DFT results

Calculations on CrMoCN(112̄0) surface [P6̄m2] (film thickness 4.2 Å) with DFT (PBEsol) (remark: doubtful) yield a DOS within ~0.2 eV of E_F of 0.807 states/eV per atom.

Calculations on chalcopyrite LiGaTe2 [I-42d] with DFT (PBE) yield a lattice parameter a of 6.404 Å, a unit cell dimension c of 11.99 Å, a density ρ of 4.484 g/cm³, a mean nearest-neighbour (NN) spacing of 2.688 Å and a shortest nearest-neighbor distance of 2.660 Å. As measured, it has a = 6.338, c = 11.701 Å (chalcopyrite, 300 K, powder XRD).

With HSEsol, we obtain for an atomically thin sheet of tetradymite-type Bi₂Te₂Se [R3̄m] (1L) a CBM depth below vacuum of 4.6 eV.

Calculations on InAlO₃ [R3c] with DFT (PBE) yield a cell volume per atom of 11 Å3/atom.

Calculations on Nb₅Sb₄(001) surface [I4/m] (film thickness 3.6 Å) with DFT (PBE) yield a DOS within ~0.2 eV of E_F of 0.894 states/eV per atom.

Calculations on Hf₂CN(101̄0) surface [R3̄m] (film thickness 4.6 Å) with DFT-LDA yield a DOS within ~0.2 eV of E_F of 0.521 states/eV per atom.

With DFT (PBE), we obtain for wurtzite MgTe(112̄0) surface (film thickness 4.6 Å) an ionisation energy of 6.0 eV.

With DFT (PBEsol), we obtain for CrB-type CaSi(001) surface (film thickness 9.7 Å) a WF of 3.5 eV.

Calculations on the (100) surface of FeCoNi [I4mm] (3.7 Å film) with WC yield a net magnetic moment μ of 1.8 Bohr magnetons per atom.

With DFT-LDA, we obtain for Cu3Au-type MnPt₃ a theoretical energy band gap of 0.0 eV.

Calculations on Mo substituting for Cr in TiCrC2 [R-3m] (1 in 7) with rev-vdW-DF2 yield a DOS within ~0.4 eV of E_F of 0.523 states/eV per atom.

With DFT (PBEsol), we obtain for ordered Hf₀.₇₅Zr₀.₂₅O₂ [Pmm2] a theoretical largest gap near E_F of 4.383 eV and a theoretical gap between the highest occupied and lowest unoccupied levels of 4.383 eV.